Calculated properties

Calculations on SiC (space group P63/mmc) with DFT (PBEsol) yield a DOS within ~0.2 eV of E_F of 0.113 states/eV per atom and an energy difference ΔE with respect to the R3m phase of 707.4 meV per atom.
With WC, we obtain for trigonal yttrium oxyfluoride (initial symmetry C2/m) (remark: doubtful: it includes the strain energy of another functional's geometry) a formation energy of -4.0 eV atom⁻¹. When it is measured, the formation enthalpy is -1235 kJ/mol (powder, 298 K, oxide melt drop solution calorimetry).
Calculations on ZrVN2 (space group P-3m1) with hybrid DFT (HSE06) yield a magnetic moment of 0.4 μB per atom.
With DFT (r2SCAN), we obtain for silica (space group #20) a maximum first-shell Si–neighbour separation r_max of 1.614 Å.
Calculations on an atomically thin sheet of MoTeSe with Stillinger-Weber (force field) yield a lowest zone-centre optic mode frequency (negative when imaginary) of 97.17 cm⁻¹.
Calculations on InBPAs (space group #160) with revPBE yield a V/N of 20 Å^3/atom.
Calculations on Cd₃PAs (space group #67) with PET-OMAD-S (machine-learned potential) yield a K_0 of 58 GPa.
With DFT (PBE), we obtain for Al4As3Sb (space group Pmm2) (-0.8% biaxial strain in the (100) plane) an elastic strain energy of 1.374 meV per atom and an average of the two in-plane principal stresses (tension taken as positive) of -1.069 GPa.
Calculations on CrPCl (space group P3m1) (on the lattice of CrAsCl) with rev-vdW-DF2 yield a highest spin magnetic moment among all atomic sites of 2.230 Bohr magnetons.
Calculations on Ga₂AlP₃ (space group #119) with HSE06@PBE yield a calculated energy band gap of 2.3 eV.
With GFN1-xTB (tight binding), we obtain for W2MoReS8 (space group P-6m2) (+3% shear strain between [1-100] and [11-20]) a DOS within ~0.4 eV of E_F of 0.221 states/eV per atom, an elastic strain energy of 2.198 meV per atom and a tangential stress of 1.398 GPa.
With DFT (PBE), we obtain for HfTiFe2H2 (space group Amm2) (+0.8% biaxial strain in the (001) plane) (remark: doubtful) a magnetic moment of 0.1 μB per atom.
With DFT (PBEsol), we obtain for ordered Al₀.₅In₀.₅GaS₃ (space group #146) (shear strain of +5.4% between the [0001] and [11̄00] directions) a directionally averaged hole effective mass (harmonic mean) of 0.730 m0, an elastic strain energy of 3.912 meV per atom and a tangential stress of 1.214 GPa.
Calculations on WSeTe (space group #187) with PET-MAD-S 1.6+D3(BJ) (machine-learned potential) yield a V/N of 23 Å^3/atom.
With DFT (PBEsol), we obtain for ordered Hf₀.₅Ti₀.₅O₂ (space group #119) ((001) biaxial strain, ε = -2.4%) (remark: without LO-TO splitting) a highest Γ-point phonon frequency of 732 cm⁻¹.
With rev-vdW-DF2, we obtain for MgCuO₂ (space group #99) a V/N of 13 Å^3/atom.